Computed values

| Formula | Space group | experiment | Functional | Density of states within about 0.2 eV of the Fermi energy [states/eV per atom] | Near-EF spin polarization [%] | Maximum atom-resolved spin moment [μ_B] |
|---|---|---|---|---|---|---|
| LaCrGe3 | P63/mmc | ordered moment 1.25 μB (hexagonal BaNiO3-type, for Cr) | DFT-PBEsol | 0.388 | -46.77 | 1.488 |